Simulation summary

DFT-PBEsol predicts that the (100) tetragonal holmium ruthenium germanide HoRu2Ge2 surface (space group I4/mmm) (8.4 Å film) (remark: doubtful) has an electronic DOS in a window of about ±0.2 eV centered on the Fermi energy of 1.569 states/eV per atom. SOGGA predicts that the (110) tetragonal intermetallic Ca5Ag4Zn surface (space group P4/mmm) (10.3 Å film) has an electronic DOS in a window of about ±0.2 eV centered on the Fermi energy of 0.790 states/eV per atom. DFT-PBEsol gives monoclinic titanium tantalum selenide TiTaSe4 (space group C2/m) a volume of 24 Å3/atom. HISS predicts that neutral iron on the tantalum site in cubic barium iron tantalate (space group Fm-3m) (40-atom cell) (remark: not the ground state) has a theoretical width of the largest electronic gap close to E_F of 1.563 eV, a theoretical gap between the highest occupied and lowest unoccupied levels of 1.563 eV, a net spin magnetic moment per cell of 23 μB and a largest local magnetic moment (spin contribution) of 4.305 μB. DFT-r2SCAN predicts that Sb substituting for Bi in Sr2Bi2O5 (space group P21/c) (1 in 8) has an energy of substitution of -0.6 eV. DFT-PBEsol predicts that a platinum substitutional on silver (10-fold site) in monoclinic strontium silver oxide SrAgO2 (space group C2/m) (1 in 6) has a net spin magnetic moment per cell of 0.991 μB and a largest local magnetic moment (spin contribution) of 0.414 μB. PBEsol+U predicts that a bismuth substitutional on copper in 3R delafossite YCuO2 (1 in 13) has a net spin magnetic moment per cell of 1.999 μB and a largest local magnetic moment (spin contribution) of 0.728 μB. PET-OMAD-S (machine-learned potential) gives the (101) tetragonal intermetallic Zr5Ga3 surface (space group I4/mcm) (4.8 Å film) a surface energy per unit area of 1.7 J m-2. DFT-r2SCAN predicts that the (010) orthorhombic magnesium silicide surface (space group Pnma) (6.3 Å film) (remark: doubtful) has a workfunction of 4.3 eV. DFT-r2SCAN gives cubic platinum bismuth selenide PtBiSe (space group P2_13) a lattice parameter along the a axis of 6.505 Å, a density of 11.65 g cm⁻³, an average nearest-neighbour interatomic distance of 2.683 Å and a min. internuclear distance of 2.648 Å. In the lab, PtBiSe (P213) shows a = 6.42 Å. DFT-r2SCAN gives a phosphorus substitutional on sulfur (site 2 of 2) in monoclinic Y4GaAsS2 (space group P2/m) (1 in 8) an electronic DOS in a window of about ±0.4 eV centered on the Fermi energy of 0.314 states/eV per atom. DFT-r2SCAN predicts that an iridium substitutional on platinum in trigonal intermetallic Pt2In3 (space group P-3m1) (1 in 12) has a lattice parameter along the a axis of 4.556 Å, a c-axis length of 5.581 Å, a mean dopant–neighbour distance over the 11 closest atoms of 2.887 Å and a relative change in mean atomic volume of -0.290 %. DFT-r2SCAN predicts that the (11-20) hexagonal aluminum diboride surface (space group P6/mmm) (4.5 Å film) (remark: doubtful) has a workfunction of 5.0 eV. DFT-r2SCAN gives tetragonal intermetallic VFe2Pt3 (space group P4/mmm) a lattice parameter along the a axis of 2.715 Å, a c-axis length of 11.34 Å, a density of 14.86 g cm⁻³, an average nearest-neighbour interatomic distance of 2.678 Å and a min. internuclear distance of 2.678 Å. r2SCAN+rVV10 predicts that a neutral molybdenum vacancy defect (site 1 of 3) in tetragonal intermetallic Mo7Ag (space group P4/mmm) (32-atom cell, Mo-rich) has a formation energy of 2.0 eV. DFT-r2SCAN gives a neutral Cu interstitial in Ga5As4Sb (space group I-4m2) (30-atom cell) a greatest distance moved by any host atom of 0.054 Å.